DFT results

Calculations on 4H-ZnS (space group P63mc) (started as P63mc) with DFT-PBEsol yield a static permittivity of 8.9. Experiment gives ZnS (phase not stated) a static permittivity of 8.4.
Calculations on CdMgS2 (space group R-3m) (+1.5% biaxial strain in the (0001) plane) with DFT-PBE yield a static permittivity of 28.4.
Calculations on NaH (space group Fm-3m) with DFT-PBEsol yield a static permittivity of 9.6.
With DFT-PBEsol, we obtain for W2GaCuO8 (space group P2) (remark: doubtful) a static permittivity of 23.7.
Calculations on LiNO3 (space group R-3c) (+1% uniaxial strain along [11-20], other dimensions held) with DFT-PBEsol yield a static permittivity of 7.2.
Calculations on NaNO3 (space group R32) (+4.5% shear strain between [1-100] and [0001]) with DFT-PBE yield a static permittivity of 6.6. When unstrained NaNO3 (R-3c) is measured, the static permittivity is 5.2 (293 K).
With DFT-PBEsol, we obtain for Na2CdSe2 (space group Ibam) (on the lattice of Na2ZnSe2) a static permittivity of 10.9.
Calculations on ScGaN2 (space group P-4m2) with DFT-PBEsol yield a static permittivity of 12.3.
With DFT-PBEsol, we obtain for MgC2 (space group I4/mmm) a static permittivity of 18.9.
With DFT (LDA), we obtain for LaAsO4 (space group I41/amd) a static permittivity of 10.5.
Calculations on LaOCl (space group P4/nmm) with DFT-PBEsol yield a static permittivity of 15.5. As measured, LaOCl (P4/nmm) has a static permittivity of 10.8 (nanostructure, along c).
Calculations on alpha-quartz SiO2 (-4.5% biaxial strain in the (0001) plane, other dimensions held) with DFT-PBEsol yield a static permittivity of 4.9. As measured, unstrained SiO2 (quartz, P3121) has a static permittivity of 4.5 (at 1.8 GHz).
With DFT-PBEsol, we obtain for ZnMgO2 (space group P3m1) (at 1.5 GPa) a static permittivity of 7.5.
With PBE+D3(BJ), we obtain for Se (space group P3121) (+1% biaxial strain in the (0001) plane) (remark: doubtful) a static permittivity of 23.6. As measured, unstrained Se (hexagonal, P3121) has a static permittivity of 8.5 (300 K).
Calculations on TaGaSr2O6 (space group I4/m) (-2% uniaxial strain along [001]) with DFT-PBEsol yield a static permittivity of 28.5. In the lab, unstrained Sr(Ga0.5Ta0.5)O3 (alloy, cubic perovskite, Pm-3m) shows a static permittivity of 27 (ceramic, at 1 MHz).
Calculations on Cs2Ge2Cl3Br3 (space group Cm) with DFT-PBEsol (remark: doubtful) yield a static permittivity of 52.1.
With DFT-PBEsol, we obtain for Mg2SnSe3 (space group Immm) (on the lattice of Mg2SnS3) (remark: doubtful) a static permittivity of 33.7.
Calculations on Zn2CdTe3 (space group P3m1) (+2% uniaxial strain along [1-100], other dimensions held) with DFT-PBE (remark: doubtful) yield a static permittivity of 13.0.
With DFT-PBEsol, we obtain for Zn3CdS3Se (space group R3m) a static permittivity of 9.7.
With DFT-PBE, we obtain for Al4P2AsSb (space group Pmm2) (+0.5% uniaxial strain along [100]) (remark: doubtful) a static permittivity of 11.7.
With DFT-PBEsol, we obtain for AuRbSe (space group Cmcm) (+3% biaxial strain in the (001) plane) a static permittivity of 8.6.
Calculations on Al3PAs2 (space group P3m1) (+1.2% biaxial strain in the (0001) plane) with DFT-PBEsol yield a static permittivity of 11.4.
With DFT-PBEsol, we obtain for AlInN2 (space group P3m1) (remark: doubtful) a static permittivity of 11.0.
With DFT-PBEsol, we obtain for TaPb2ScO6 (space group Amm2) a static permittivity of 52.4. In experiments on PbSc0.5Ta0.5O3 (alloy), the static permittivity is 2000 (ceramic, 313 K, at 1 kHz, under 4 V/um bias).